Computed values

GGA-PBE predicts that Cs2MoO2Cl4 (space group Imm2) has a V/N of 31 A^3/atom. r²SCAN+U predicts that BaMnFe4O8 (space group P3) has a V/N of 13 A^3/atom. r²SCAN predicts that Yb2ScTaO6 (space group Fm-3m) has a V/N of 13 A^3/atom. r²SCAN+U+rVV10 gives KMnCl3 (space group Pm-3m) a V/N of 25 A^3/atom. Experiment gives NaTl2RhF6 (Fm-3m) a volume of 15.49 Å³/atom (diffraction). GGA-PBE gives NaTl2RhF6 (space group Fm-3m) a V/N of 16 A^3/atom. r²SCAN+rVV10 gives LiYbBi (space group Pnma) a V/N of 25 A^3/atom. r²SCAN predicts that pyrochlore Sm2Mo2O7 has a V/N of 13 A^3/atom. r²SCAN gives GdPtSi (space group Pnma) a V/N of 19 A^3/atom. r²SCAN+rVV10 gives KNaCu2O4 (space group P21/m) a V/N of 15 A^3/atom. r²SCAN+U+rVV10 gives K2MnVCl6 (space group Pmc21) a V/N of 25 A^3/atom. r²SCAN+rVV10 predicts that Rb2RhCl6 (space group Fm-3m) has a V/N of 26 A^3/atom. GGA-PBE gives half-Heusler ScRhTe a V/N of 21 A^3/atom.